{"formula": "zinc-blende BP", "sg": "F4̄3m", "xc": "DFT (PBEsol)", "ε_s": 9.5, "experimental value": "static permittivity 11 (zincblende, 300 K)"}
{"formula": "tetragonal CsAs₄F₁₃", "sg": "I4̄", "xc": "DFT (PBEsol)", "ε_s": 10.9}
{"formula": "β-cristobalite SiO₂", "sg": "I4̄2d", "case": "(001)-plane biaxial strain: +1.5%, cell clamped out of plane", "xc": "DFT (PBE)", "ε_s": 3.9, "experimental value": "unstrained SiO2 (phase not stated): static permittivity 3.9"}
{"formula": "ZrPCl", "sg": "P3m1", "xc": "PBE+D3(BJ)", "ε_s": 21.6}
{"formula": "rhombohedral In₂ScYN₄", "sg": "R3̄m", "case": "-4.5% strain along [112̄0], no Poisson relaxation", "xc": "DFT (r2SCAN)", "ε_s": 34.8}
{"formula": "tetragonal ZnMgO₂", "sg": "P4̄m2", "xc": "DFT (LDA)", "ε_s": 7.0}
{"formula": "ScCu2GaO4", "sg": "P-3m1", "case": "-1.6% uniaxial strain along [0001]", "xc": "DFT (PBEsol)", "ε_s": 11.8}
{"formula": "trigonal Al₂PAs", "sg": "P3m1", "case": "(0001)-plane biaxial strain: +2%, cell clamped out of plane", "xc": "DFT (r2SCAN)", "ε_s": 10.2}
{"formula": "rhombohedral Zn₃CdS₂Se₂", "sg": "R3m", "case": "(112̄0) in-plane biaxial strain of -1.2%", "xc": "DFT (r2SCAN)", "ε_s": 9.1}
{"formula": "2H-CuAlO2", "sg": "P63/mmc", "xc": "DFT (r2SCAN)", "ε_s": 9.0, "experimental value": "CuAlO2 (R-3m): static permittivity 5.5 (single crystal, along c, polarized infrared reflectance)"}
{"formula": "trigonal Al₂GaInN₄", "sg": "P3m1", "xc": "DFT (PBE)", "remark": "doubtful", "ε_s": 10.5}
{"formula": "GaAlN2", "sg": "P3m1", "case": "+2% biaxial strain in the (0001) plane", "xc": "DFT (PBE)", "ε_s": 10.3}
{"formula": "LiOH", "sg": "R3m", "case": "-4.5% uniaxial strain along [0001]", "xc": "DFT (r2SCAN)", "ε_s": 7.7}
{"formula": "beta-quartz BeF₂", "xc": "DFT (PBEsol)", "ε_s": 3.4}
{"formula": "rhombohedral VLi₇O₆", "sg": "R3", "xc": "DFT (PBEsol)", "ε_s": 25.7}
{"formula": "A-type Lu2O3", "sg": "P-3m1", "xc": "DFT (PBEsol)", "ε_s": 20.1, "experimental value": "Lu2O3 (Ia-3): static permittivity 12.5 (polycrystal, 298 K)"}
{"formula": "Hf2SnGeO8", "sg": "Immm", "case": "+1.2% uniaxial strain along [100]", "xc": "DFT (PBEsol)", "ε_s": 19.1}
{"formula": "cubic SiC₇", "sg": "P4̄3m", "xc": "DFT (PBEsol)", "ε_s": 7.2}
{"formula": "cubic SnCoNb", "sg": "F4̄3m", "case": "(001) in-plane biaxial strain of +0.75%", "xc": "DFT (PBEsol)", "remark": "doubtful", "ε_s": 36.1}
{"formula": "orthorhombic ZrHfO₄", "sg": "Cmmm", "case": "under uniaxial strain of +3% in the [100] direction", "xc": "DFT (PBEsol)", "ε_s": 35.9, "experimental value": "Hf0.5Zr0.5O2 (ferroelectric orthorhombic, Pca21): static permittivity 40 (film, 10 nm, C-V measurement)"}
{"formula": "CuAu-ordered GaInP₂", "case": "(001) in-plane biaxial strain of +1%", "xc": "DFT (PBE)", "remark": "doubtful", "ε_s": 15.0}
{"formula": "ScInGa2N4", "sg": "Pm", "xc": "DFT (PBE)", "ε_s": 12.7}
{"formula": "orthorhombic SnHfO₄", "sg": "Cmmm", "case": "(001) in-plane biaxial strain of +1%", "xc": "DFT (PBEsol)", "ε_s": 17.3}
{"formula": "monoclinic ZnCd₂MgS₄", "sg": "Pm", "xc": "DFT (PBEsol)", "ε_s": 8.6}